DFT results

## BaP$_4$Rh$_6$ in P$\bar{6}$m2
DFT (r2SCAN) results
volume per atom: 14.8 Å³ per atom

## CsNaRhH5 in Pmm2
DFT (r2SCAN) results
volume per atom: 15.1 Å³ per atom

## InTe-II
r2SCAN+rVV10 results
volume per atom: 29.6 Å³ per atom
experiment: volume = 29.22 Å³/atom (diffraction)

## KNaS$_4$Sb$_2$ in P2/c
r2SCAN+rVV10 results
volume per atom: 26.1 Å³ per atom

## CsP$_3$Rh$_4$ in P4/mmm
DFT (r2SCAN) results
volume per atom: 19.1 Å³ per atom

## Br$_5$HgTl$_3$ in P4/mmm
r2SCAN+rVV10 results
volume per atom: 30.6 Å³ per atom

## Ba(ClO2)2 in C2/m
r2SCAN+rVV10 results
volume per atom: 16.6 Å³ per atom

## ordered Rb$_{0.5}$K$_{0.5}$ClF in I4mm, #107
DFT (r2SCAN) results
volume per atom: 23.4 Å³ per atom

## BaGeMg in P4/nmm
DFT (r2SCAN) results
volume per atom: 28.8 Å³ per atom
experiment: volume = 28.42 Å³/atom (diffraction)

## LiN$_3$Zn$_4$ in P3m1
DFT (r2SCAN) results
volume per atom: 11.5 Å³ per atom

## AuPbSn in F$\bar{4}$3m
DFT-PBEsol results
volume per atom: 26.2 Å³ per atom

## Ba5Nb8O18 in P4/mmm
DFT (r2SCAN) results
volume per atom: 13.6 Å³ per atom

## AlI$_3$O$_9$ in P6$_3$
DFT (r2SCAN) results
volume per atom: 14.2 Å³ per atom

## B$_3$Li$_9$Sb$_2$ in C2/m
DFT (r2SCAN) results
volume per atom: 15.1 Å³ per atom

## NaOSi in P$\bar{3}$m1
rev-vdW-DF2 results
volume per atom: 15.6 Å³ per atom

## Pa3Ni3Sn4 in I-43d
DFT (r2SCAN) results
volume per atom: 20.7 Å³ per atom

## Br$_2$La$_4$O$_5$ in P$\bar{4}$m2
DFT (r2SCAN) results
volume per atom: 20.8 Å³ per atom

## LiNbPd$_2$ in Fm$\bar{3}$m
DFT (r2SCAN) results
volume per atom: 15.2 Å³ per atom

## NaHg2 in P6/mmm
DFT (r2SCAN) results
volume per atom: 24.3 Å³ per atom
experiment: volume = 23.58 Å³/atom (diffraction)

## OsSTe in Pmn2$_1$
DFT (r2SCAN) results
volume per atom: 19.3 Å³ per atom

## BiNbO$_6$Sr$_2$ in P1
DFT (r2SCAN) results
volume per atom: 15.6 Å³ per atom

## Y2NiTe6 in Amm2
DFT-PBEsol results
volume per atom: 26.5 Å³ per atom

## TlPb3S4 in Fm-3m
DFT (r2SCAN) results
volume per atom: 26.4 Å³ per atom

## Nb3Mo3Al2 in R32
r2SCAN+rVV10 results
volume per atom: 16.1 Å³ per atom

## InS in R3m
DFT (r2SCAN) results
volume per atom: 27.5 Å³ per atom
experiment: InS (Pnnm): volume = 23.29 Å³/atom (diffraction)

## Hf5AlPb2 in I4/mcm
r2SCAN+rVV10 results
volume per atom: 21.3 Å³ per atom

## OZn
DFT (r2SCAN) results
volume per atom: 11.8 Å³ per atom
experiment: volume = 11.80 Å³/atom (diffraction)

## NbO$_4$Pm in C2/c
DFT (r2SCAN) results
volume per atom: 13.2 Å³ per atom

## AlOs$_2$Si in Fm$\bar{3}$m
DFT-PBE results
volume per atom: 13.2 Å³ per atom

## Ga$_3$Na$_3$S$_4$ in C2/m
DFT (r2SCAN) results
volume per atom: 21.4 Å³ per atom

## P$_2$Re$_2$Sr in I4/mmm
DFT (r2SCAN) results
volume per atom: 19.1 Å³ per atom

## InNa$_7$S$_3$ in I4/mmm
r2SCAN+rVV10 results
volume per atom: 23.3 Å³ per atom